DFT results

At the PBEsol level, AuCuSn2 (P-3m1, trigonal) ((0001)-plane biaxial strain: +1.5%) shows a volume of 21 Å³ per atom. According to MACE-MPA-0 (machine-learned potential), PbFCl-type BaHBr has a volume of 26 Å³ per atom. In experiments on it, the volume is 25.30 Å³/atom (diffraction). At the PBEsol level, NiPtSi2 (P21) (at 12 GPa) shows a volume of 12 Å³ per atom. At the MACE-MPA-0+D3(BJ) (machine-learned potential) level, Mg5Zn3O8 (R3m, rhombohedral) shows a volume of 10 Å³ per atom.